Calculated properties

Al<sub>2</sub>C<sub>6</sub>Cl<sub>10</sub>N<sub>2</sub>S<sub>4</sub> (P-1), at 1.5 GPa; HSE06+D3(BJ); volume: 19.8 Å³ per atom [measured: Al2C6Cl10N2S4 (P-1) at ambient pressure: volume = 22.63 Å³/atom (293 K, diffraction)]
Co<sub>3</sub>Cr<sub>2</sub>Sn<sub>2</sub> (R3m), +2% biaxial strain in the (0001) plane; CHGNet 0.3.0 (machine-learned potential); volume: 14.9 Å³ per atom